| Compound | Symmetry | System | Functional | Remark | Result | measured |
|---|---|---|---|---|---|---|
| tetragonal WIr2Ga | P4/mmm, #123 | - | LAK | - | computed band gap 0.00 eV | - |
| cubic WCo4Pt | F-43m, #216 | - | AM05 | doubtful: it includes the strain energy of another functional's geometry | energy of formation -0.02 eV/atom | - |
| MgO | Fm-3m | - | r2SCAN-L | - | volume 9.2 Å³/atom | volume = 9.34 Å³/atom (diffraction) |
| Sc2GeTe | R-3m | - | GAM | doubtful: it includes the strain energy of another functional's geometry | energy of formation -0.46 eV/atom | - |
| 3R-niobium disulfide | R3m, #160 | - | RPA@r2SCAN | - | energy of formation -1.23 eV/atom | NbS2 (phase not stated): formation enthalpy = -356 kJ/mol (298.15 K) |
| tetragonal Mn2Co4AlGe | P4/mmm, #123 | 1/1 superlattice | MGGAC | - | computed band gap 0.00 eV | - |
| trigonal MgZnO2 | P3m1, #156 | 3/3 superlattice | HSE06 hybrid DFT | - | computed band gap 3.17 eV | Mg0.5Zn0.5O (alloy): band gap = 4.5 eV (film) |
| SrMgPH | P-6m2 | - | DFT-LDA | doubtful: the cell's symmetry or starting geometry may have kept it from a lower structure | hole mass (harmonic mean over directions) 0.345 m_e | - |